Simulation summary

1. boron nitride (BN) (Fmm2): optB88-vdW volume 9.1 Å³ per atom; vs expt.: BN (F-43m): volume = 5.91 Å³/atom (diffraction)
2. Li3Cl2I (I4/mmm): PBEsol+D3(BJ) volume 18.9 Å³ per atom
3. GeSi2N4 (Pm): GFN1-xTB (tight binding) volume 11.8 Å³ per atom
4. Ta3CN2 (R32): MACE-MPA-0 (machine-learned potential) volume 11.2 Å³ per atom
5. rutile-type CaBr2 (P42/mnm): DFT-PBEsol volume 32.7 Å³ per atom; vs expt.: CaBr2 (Pnnm): volume = 32.74 Å³/atom (diffraction)
6. In2Ga3AlSb6 (Cm): DFT-r2SCAN volume 31.0 Å³ per atom
7. WGeSi (I4mm): PET-OMat-S (machine-learned potential) volume 14.5 Å³ per atom
8. Mg4TeSSe2 (I-42m): DFT-PBEsol volume 26.8 Å³ per atom
9. iron diantimonide (FeSb2) (Pnnm): DFT-PBE volume 20.7 Å³ per atom; vs expt.: volume = 20.32 Å³/atom (diffraction)
10. scandium oxide (Sc2O3) (R-3c): DFT-PBEsol volume 11.6 Å³ per atom; vs expt.: Sc2O3 (Ia-3): volume = 11.96 Å³/atom (diffraction)
11. Li2O (Fm-3m): PBEsol+D3(BJ) volume 8.0 Å³ per atom; vs expt.: volume = 8.18 Å³/atom (diffraction)
12. NbWS2Se2 (P-6m2): DFT (LDA) volume 18.9 Å³ per atom
13. Au4Al5Ga3 (P-43m): DFT-PBEsol volume 18.1 Å³ per atom
14. Sb4S3Se3 (Pmc21): PBE+D3(BJ) volume 24.7 Å³ per atom
15. diamond cubic silicon: DFT (LDA) volume 19.6 Å³ per atom; vs expt.: volume = 20.02 Å³/atom (298 K, diffraction)
16. CuPt-ordered GaAlAs2: PET-OMAD-S (machine-learned potential) volume 22.8 Å³ per atom